| formula | space group | system | method | result | experimental value |
|---|---|---|---|---|---|
| Sr2Mg2Hg | No. 71 | - | r2SCAN, for the best-conducting or the mean polarisation | lowest plasmon energy for the most conductive or the average polarisation 8.93 eV | - |
| BeSn4O2(BO3)2 | No. 81 | - | HSE | calculated bandgap energy 2.1 eV | - |
| SrPtSb-type BaPtAs | - | - | r2SCAN, with faces that PET-OMat relaxed and DFT didn't | E_f of a 5 nm particle (ML-relaxed slabs, no DFT relaxation) -1.035 eV per atom | - |
| potassium metaniobate | No. 12 | - | r²SCAN | heat of formation -2.7 eV per atom | KNbO3 (orthorhombic perovskite, Amm2): formation enthalpy = -1336 kJ/mol (powder, 298 K, oxide melt solution calorimetry with thermochemical cycle) |
| CaTi2O4-type magnesium chromite | - | - | derived from harmonic phonons (r2SCAN+U, with PBEsol+U's Born charges) | harmonic C_V per unit volume at 298 K from r2SCAN with a Hubbard U correction 3.21 MJ/(m³·K) | - |
| ReAl3 | No. 71 | - | r²SCAN | total magnetic moment per atom 0.0 μB/atom | - |
| K4PdH4Te | I4/mmm | - | HSE | calculated bandgap energy 2.3 eV | - |
| Rb2BaNb2O7 | No. 12 | - | r²SCAN | volume 16 Å³/atom | - |
| CaB4O7 | Pmn21 | gap: G0W0 | the Bethe-Salpeter equation (on r2SCAN's bands) | BSE-calculated electron–hole binding energy of the lowest-lying spin-singlet exciton 1.397 eV; energy of the first bright exciton relative to the lowest singlet exciton 0.000 meV; energy difference ΔE between the first non-dark singlet state and the lowest singlet state 0.000 meV; first bright exciton's total oscillator strength 0.28 per nm³; first bright exciton's oscillator strength in its most strongly absorbed polarisation 0.8 per nm³; singlet–triplet energy gap ΔE_ST 38.6 meV | - |
| KCu2As | No. 129 | - | HSE06 with spin-orbit coupling | HSE06 direct–fundamental gap difference including SOC 0.00 eV; spin–orbit lowering of the HSE06 gap E_g 0.02 eV | - |
| Ca2PdTiO6 | No. 11 | - | r²SCAN | density 4.88 g/cm^3; formation energy with respect to competing phases 17 meV atom⁻¹; cohesion energy 5.55 eV per atom | - |
| Cd2Sb3I | C2/c | - | r2SCAN+rVV10 | heat of formation -0.2 eV per atom | - |
| Li2CdSnTe4 | I-4 | - | r2SCAN+rVV10 | density 4.80 g/cm^3; formation energy with respect to competing phases 2 meV atom⁻¹; cohesion energy 2.90 eV per atom | - |
| KLi2AlF6 | No. 44 | - | r2SCAN+rVV10 | frequency of the lowest-lying optic mode at the zone centre 55 cm-1; maximum phonon frequency ω_max at Γ (with NAC) 754 cm-1 | - |
| HgGaAlSe4 | I-4 | - | r2SCAN+rVV10 | calculated E_g (direct) 1.52 eV | - |
| orthorhombic AgSCN | Pnnm | - | r²SCAN | heat of formation 0.2 eV per atom | AgSCN (C2/c): formation enthalpy = 0.228 eV/atom (298 K) |
| LuRh2In | No. 225 | - | r²SCAN | r2SCAN resistivity of a square wire of width 8 nm at 300 K 48.4 μΩ·cm | - |
| Mn2FeNi2 | No. 139 | - | r²SCAN | total magnetic moment per atom 0.0 μB/atom | - |
| Ge2SiO6 | No. 162 | - | r²SCAN | density 5.81 g/cm^3; formation energy with respect to competing phases 248 meV atom⁻¹; cohesion energy 5.25 eV per atom | - |
| Ti2Se2S | No. 166 | - | r²SCAN | density 4.79 g/cm^3; cohesion energy 4.86 eV per atom; Fermi-level density of states 0.412 per eV per atom | - |
| BaZnInPb2 | No. 107 | - | phonons alone in r2SCAN, at 300 K | electron mean free path λ at 300 K (r2SCAN) 11.0 nm | - |
| RbTlCl | No. 63 | - | r2SCAN+rVV10, from the optical spectrum | intraband plasma frequency 4.07 eV | - |
| Na2PdO3 | No. 12 | - | r²SCAN | heat of formation -1.2 eV per atom | - |
| Rh2Ir7C | No. 160 | - | r²SCAN | 58.4 nm reflectivity calculated with time-dependent DFT 31.5 %; 30.4 nm reflectivity calculated with time-dependent DFT 2.61 %; absorption length at 58.4 nm (TDDFT) 3.5 nm; absorption length at 30.4 nm (TDDFT) 12.9 nm | - |